Li5GaO4 (Pbca): theory against experiment

Volume. Calculations give 9.42 Å³/atom with r²SCAN and 9.42 Å³/atom with HSE. In the lab it is 9.60 Å³/atom (diffraction).